{"compound": "C3 Si2", "space_group": "Imm2", "system": "at 1 GPa", "method": "rev-vdW-DF2", "volume per atom [Å³/atom]": 10.2}
{"compound": "Cd1 Pb3 S2 Se2", "space_group": "R3m", "system": "-1.5% biaxial strain in the (11-20) plane", "method": "HSE06", "volume per atom [Å³/atom]": 25.9}
{"compound": "Ca1 La2 Mg3 Pt4", "space_group": "C222", "method": "r2SCAN", "volume per atom [Å³/atom]": 22.2}
{"compound": "Ag1 Cu1 In2 S4", "space_group": "I-42m", "method": "PET-MAD-S 1.6 (machine-learned potential)", "volume per atom [Å³/atom]": 22.8}
{"compound": "Bi2 O6 Sr1 Ti1", "space_group": "R3", "system": "at 12 GPa", "method": "HSE06", "volume per atom [Å³/atom]": 13.2}
{"compound": "stannite Cu2ZnGeSe4", "method": "r2SCAN", "volume per atom [Å³/atom]": 21.8, "experimental value": "volume 21.73 Å³/atom (diffraction)"}
{"compound": "Ge", "space_group": "P43212", "system": "+3% biaxial strain in the (100) plane", "method": "PBEsol", "volume per atom [Å³/atom]": 21.5, "experimental value": "unstrained Ge (P43212): volume 20.45 Å³/atom (diffraction)"}
{"compound": "Li2MoTe4", "space_group": "I-42m", "method": "r2SCAN+rVV10", "volume per atom [Å³/atom]": 32.6}
{"compound": "TaV3Pd4", "space_group": "Pmm2", "method": "PET-OMat-S (machine-learned potential)", "volume per atom [Å³/atom]": 15.0}
{"compound": "Cr1 F6 Hf1", "space_group": "I4/mmm", "system": "at 6 GPa", "method": "PBEsol", "volume per atom [Å³/atom]": 15.8}
{"compound": "C16H10O4S10", "space_group": "P-1", "method": "PET-MAD-S 1.6+D3(BJ) (machine-learned potential)", "volume per atom [Å³/atom]": 13.1, "experimental value": "volume 13.41 Å³/atom (110 K, diffraction)"}
{"compound": "Al3 As3 B5 N5", "space_group": "P3m1", "method": "r2SCAN+rVV10", "volume per atom [Å³/atom]": 11.2}
{"compound": "As1 Bi1 Cs3 K2 Rb1", "space_group": "P3m1", "method": "r2SCAN", "volume per atom [Å³/atom]": 48.2}
{"compound": "C8H2Cl4O4", "space_group": "C2/m", "system": "at 6 GPa", "method": "r2SCAN+D3(BJ)", "volume per atom [Å³/atom]": 11.5}
{"compound": "YScInN3", "space_group": "Imm2", "system": "-0.75% uniaxial strain along [001]", "method": "MS2", "volume per atom [Å³/atom]": 12.8}
{"compound": "Sr3Pt", "space_group": "P6322", "method": "r2SCAN", "volume per atom [Å³/atom]": 42.5}